Simulation summary

crystal  symmetry  case  functional  calculated VBM–CBM gap [eV]  measured
AuCu3  R-3m  -  HSE06  0.00  AuCu3 (Fm-3m): band gap = 0 eV (a metal, no gap)
Cu2CdGeTe4  I-42m  at 1.5 GPa  PBEsol  0.00  -
orthorhombic CdSnO3  -  -  HSE06  2.61  band gap = 3.0 eV (powder)
SiP  P-3m1  +1% biaxial strain in the (0001) plane  r2SCAN+D3(BJ)  0.58  unstrained SiP (Cmc21): band gap = 1.71 eV
Sc2S2O6ClF  Pm  -  DD-r2SCANH  7.08  -
In5PN2Sb2  C2/m  -  vdW-DF-cx  0.00  -
half-Heusler TaIrGe  -  +1.6% biaxial strain in the (110) plane  HSE06  1.57  unstrained TaIrGe (cubic half-Heusler (LiAlSi-type), F-43m): band gap = 1.64 eV (ceramic, 300 K, UV-vis diffuse reflectance)
SrScAgSe3  Cmcm  -  HSE06  1.82  -
MoN2  Fd-3m  -  M11-L  0.59  -
BaLa3Al8  P3m1  -  LDA  0.00  -
Rb2Li2ThO4  C2/m  -  HSE06  4.28  -
1T-TaSe2  P-3m1  -1.6% uniaxial strain along [11-20]  HSE06+D3(BJ)  0.00  unstrained TaSe2 (phase not stated): band gap = 0 eV (a metal, no gap)
NaAlO2  I-42d  -  M06-SX  6.25  -
CrB-type VB  -  +2.4% biaxial strain in the (100) plane  HSE06  0.00  unstrained VB (Cmcm): band gap = 0 eV (metallic, no gap)
KSbSe2  C2/c  on the lattice of KSbS2  AM05  0.98  -
Nb3WS8  C2/m  -  GFN1-xTB (tight binding)  0.00  -